Simulation summary

1. ilmenite-type MgGeO3 [R-3], -1.5% biaxial strain in the (10-10) plane: DFT (PBEsol) calculated lowest direct bandgap 4.139 eV; vs experiment: unstrained MgGeO3 (Pbca): optical gap 5.68 eV (polycrystal, 295 K, diffuse reflectance)
2. ordered La2Se2.5S0.5 [Pm]: DFT (PBEsol) B_0 59 GPa